DFT results

Pt2NiCu5 (space group C2/m, monoclinic) | PET-OMat-S (machine-learned potential) | atomic volume 13.0 A^3/atom
Mg2Cu (space group P4/mmm, tetragonal) | DFT-HSE06 (remark: doubtful: it includes the strain energy of another functional's geometry) | enthalpy of formation 0.02 eV/atom [experiment: Mg2Cu (Fddd): formation enthalpy = -28.65 kJ/mol, or -0.09898 eV/atom (calorimetry)]
Sc3InGaN5 (space group Imm2, orthorhombic), under biaxial strain of -4.5% in the (001) plane | MACE-MPA-0 (machine-learned potential) | strain energy 66.58 meV/atom | average in-plane stress (σ_xx + σ_yy)/2 (tensile > 0) -21.96 GPa
Ti5S4Se6 (space group C2/m, monoclinic), C2/m-ordered, unlike-pair fraction 23% | TM | N(E) within ~0.4 eV of E_F 0.307 states/eV per atom
MgAsP (space group Pna21) | DFT-PBEsol | calculated minimum vertical band gap 1.394 eV
Zr2Hf2PtSe10 (space group P3m1, trigonal) | r2SCAN+rVV10 | atomic volume 24.7 A^3/atom
Co3Pt2Cu (space group C2/m, monoclinic), under biaxial strain of -2.25% in the (001) plane | PBEsol+DMFT | largest screened d-shell local moment in the paramagnetic phase 1.210 μ_B | highest instantaneous on-site magnetic moment of the d electrons 1.754 μ_B | m*/m_band 2.662
Ge2SnTe4 (space group C2/m, monoclinic) | DFT-r2SCAN | atomic volume 30.4 A^3/atom
WS2 (space group P-6m2, hexagonal), under biaxial strain of +0.75% in the (0001) plane | HSE06+D3 | calculated energy gap 1.70 eV [experiment: WS2 (P-6m2): band gap = 2.38 eV (film, 1 layer, 300 K, scanning tunnelling spectroscopy)]
Mg2Hg3Te5 (space group I-4m2), +0.8% biaxial strain in the (001) plane | DFT-PBEsol | strain energy 0.499 meV/atom | average in-plane stress (σ_xx + σ_yy)/2 (tensile > 0) 0.292 GPa
Mg2PbZnTe4 (space group Cm, monoclinic), keeping the Mg2CdZnTe4 lattice | evGW@r2SCAN | calculated energy gap 1.31 eV
β-PbO (space group Pbcm), +2% uniaxial strain along [010] | AK13 | optical transition energy (median) 6.102 eV
LaRhZn (space group P-62m, hexagonal) | MS2 (remark: doubtful: it includes the strain energy of another functional's geometry) | enthalpy of formation -0.60 eV/atom
C8H4N2S2 (space group P21/c), at 4 GPa | DD-r2SCANH | calculated energy gap 4.18 eV
Sr4Hf4O11 (space group Amm2, orthorhombic), keeping the Sr4Ti4O11 lattice | DFT-r2SCAN | reflectance (589 nm) 12.66 % | index of refraction at 589 nm 2.063 | absorption index k at 589 nm 0.255 | index of refraction at 193 nm 2.528 | absorption index k at 193 nm 0.635
Nb2Au3 (space group I4/mmm, tetragonal) | PET-MAD-S 1.6 (machine-learned potential) | bulk modulus 153 GPa
Hf6C (space group P-31m, trigonal) | DFT-HSE06 | enthalpy of formation -0.29 eV/atom
MgZr2Mo (space group P4/mmm, tetragonal), +0.75% [001] uniaxial strain | DFT-r2SCAN | lattice parameter along the a axis 3.434 Å | lattice constant c 7.019 Å | mass density 6.074 g/cm³ | average distance from each atom to its closest neighbor 2.935 Å | minimum first-shell distance around Mo 2.869 Å | longest Mo bond length in the first coordination shell 2.869 Å
cubic antiperovskite Ca3GeO, biaxially strained by +3% in the (001) plane, cell otherwise fixed | HSE12s (remark: doubtful) | optical transition energy (median) 2.720 eV
Nb5Pb (space group Cmmm, orthorhombic) | OFR2 | N(E) within ~0.2 eV of E_F 0.849 states/eV per atom
HfTi2N3 (space group P21/m, monoclinic) | DFT-r2SCAN | atomic volume 10.3 A^3/atom
CdSnBi2 (space group Fm-3m, cubic) | MS-PBEl | atomic volume 28.1 A^3/atom
Ti3WCu2 (space group P4/mmm) | DFT-HSE06 (remark: doubtful: it includes the strain energy of another functional's geometry) | enthalpy of formation 0.03 eV/atom
MoGa (space group I41/amd, tetragonal), keeping the CrGa lattice | PBEsol+DMFT | largest screened d-shell local moment in the paramagnetic phase 0.153 μ_B | highest instantaneous on-site magnetic moment of the d electrons 1.771 μ_B | m*/m_band 1.157
CdHg3S4 (space group Pmm2, orthorhombic) | DFT (LDA) (remark: doubtful: it includes the strain energy of another functional's geometry) | E − E(I-42m ordering) -0.864 meV/atom
UPt2Sn (space group P63/mmc), +0.8% biaxial strain in the (0001) plane | DFT-PBEsol | lattice parameter along the a axis 4.162 Å | lattice constant c 11.29 Å | mass density 14.65 g/cm³ | average distance from each atom to its closest neighbor 2.778 Å | minimum first-shell distance around Pt 2.768 Å | longest Pt bond length in the first coordination shell 2.800 Å
Co3Pd2Fe3 (space group P3m1, trigonal), keeping the Co3Pd2Ge3 lattice | DFT-PBEsol | N(E) within ~0.2 eV of E_F 0.988 states/eV per atom | spin polarization near the Fermi level -62.24 % | largest on-site spin moment 2.837 μ_B | MCA energy (positive for easy-axis anisotropy) -0.209 meV/atom | magnetocrystalline anisotropy energy density (positive for an easy axis) -2.539 MJ/m³ | atomic orbital magnetic moment (most magnetic element) 0.060 μ_B
C7H8Se (space group P21) | DD-r2SCANH | calculated energy gap 5.78 eV
InGa3Al4As8 (space group R3m, rhombohedral), keeping the InGa3Al4P8 lattice | DFT-r2SCAN | calculated energy gap 1.09 eV
C4H10F4GeS2 (space group P21/c), at 3 GPa | HISS | calculated minimum vertical band gap 6.607 eV
TaCrW2C3 (space group R3m, rhombohedral), at 6 GPa | PET-MAD-S 1.6 (machine-learned potential) | atomic volume 10.7 A^3/atom
Cs4PtO4 (space group C2/m, monoclinic), under biaxial strain of -3% in the (001) plane | BLYP | N(E) within ~0.2 eV of E_F 1.241 states/eV per atom